Compound; Space group; experiment; Method; Calculated band gap [eV]
orthorhombic CuGeO3; Pmma; band gap = 3.5 eV (orthorhombic chain germanate, optical absorption); r²SCAN+rVV10; 1.65